Calculated properties

ordered Ta$_2$Se$_{0.5}$S$_{0.5}$ (P4mm, No. 99) by PET-MAD-S 1.6 (machine-learned potential) => V/N 18.4 Å^3/atom
ordered InAs$_{0.8}$Sb$_{0.2}$ (R3m, No. 160) by PET-OMAD-S+D3(BJ) (machine-learned potential) => V/N 28.5 Å^3/atom
Na2LiGa3S3Se3 (P31m) by DFT (PBE) => V/N 20.1 Å^3/atom
HfTiSn2S8 (C2/m) by DFT (PBE) => V/N 23.3 Å^3/atom
VMnCrAlO6 (R3) by PET-OMat-S (machine-learned potential) => V/N 10.2 Å^3/atom
MoPI (P6$_3$mc, No. 186) by PBE+D3(BJ) => V/N 19.9 Å^3/atom
InS (indium sulfide) (R3m, No. 160) by PET-OMat-S+D3(BJ) (machine-learned potential) => V/N 26.2 Å^3/atom [measured: InS (Pnnm): volume = 23.29 Å³/atom (diffraction)]
Mg$_3$Zn$_3$Te$_2$Se$_4$ (Cm, No. 8) by DFT (PBEsol) => V/N 26.2 Å^3/atom
Fe4AlGaO8 (F-43m) by PBE+U => V/N 10.6 Å^3/atom
GaBNSb (Pmn21) by MACE-MPA-0 (machine-learned potential) => V/N 15.4 Å^3/atom
Nb2O5 (Cm) by DFT (PBEsol) => V/N 12.7 Å^3/atom [measured: Nb2O5 (C2/c): volume = 11.91 Å³/atom (diffraction)]
YLaSiGeO$_7$ (P1, No. 1) by DFT (PBEsol) => V/N 14.1 Å^3/atom
CdHgZn$_2$SeS$_3$ (Pm, No. 6) by Stillinger-Weber (force field) => V/N 23.0 Å^3/atom
Cs$_3$RbBr$_2$I$_2$ (R$\bar{3}$m, No. 166) by SevenNet-0+D3(BJ) (machine-learned potential) (remark: doubtful: it relaxed to a cell whose proportions differ from the given one's by over 8%) => V/N 49.6 Å^3/atom
TiNbCu$_2$ intermetallic (P2/m, No. 10) by PET-OMat-S (machine-learned potential) => V/N 14.7 Å^3/atom
C (Fd$\bar{3}$m, No. 227) by MEAM (force field) => V/N 5.6 Å^3/atom [measured: volume = 5.67 Å³/atom (313 K, diffraction)]
KLiIBr (Cm) by DFT (PBEsol) => V/N 30.2 Å^3/atom
B$_4$Sb$_3$P (P$\bar{4}$3m, No. 215) by DFT (PBE) => V/N 16.5 Å^3/atom
BaGa4Sn (P3m1) by DFT (PBEsol) => V/N 23.5 Å^3/atom
ferroelectric LiNbO$_3$ (R3c, No. 161) by MACE-MPA-0 (machine-learned potential) => V/N 11.2 Å^3/atom [measured: volume = 10.55 Å³/atom (diffraction)]
LiInO$_2$ (lithium indium oxide) (R$\bar{3}$m, No. 166) by DFT (PBEsol) => V/N 10.9 Å^3/atom
MgZnSnO4 (Pmc21) by MACE-MPA-0+D3(BJ) (machine-learned potential) => V/N 11.8 Å^3/atom
zinc-blende GaP (F-43m) by DFT (PBE) => V/N 21.3 Å^3/atom [measured: volume = 20.24 Å³/atom (diffraction)]
Hg$_2$InGa$_3$Se$_8$ (mercury indium gallium selenide) (C2, No. 5) by PET-OMat-S (machine-learned potential) => V/N 28.2 Å^3/atom
MgCd2HgSe4 (Pmm2) by MACE-MPA-0 (machine-learned potential) => V/N 29.7 Å^3/atom
Sn2Si5C5 (Cm) by PET-OMat-S (machine-learned potential) => V/N 18.2 Å^3/atom
InGaSc$_2$O$_6$ (indium gallium scandium oxide) (Cm, No. 8) by MACE-MPA-0+D3(BJ) (machine-learned potential) => V/N 12.8 Å^3/atom
GaAlNP (P3m1, No. 156) by DFT (PBEsol) => V/N 15.2 Å^3/atom
Sn$_3$SSe$_5$ (P31m, No. 157) by DFT-LDA => V/N 24.4 Å^3/atom
ordered Cd$_{0.75}$Hg$_{0.25}$Te (P$\bar{4}$3m, No. 215) by r2SCAN meta-GGA => V/N 35.3 Å^3/atom
ordered Mg$_{0.5}$Zn$_{0.5}$O (P4/mmm, No. 123) by PET-OMat-S (machine-learned potential) => V/N 9.9 Å^3/atom
PtPdGe$_2$ (platinum palladium germanide) (Pmc2$_1$, No. 26) by PET-OMat-S (machine-learned potential) => V/N 16.7 Å^3/atom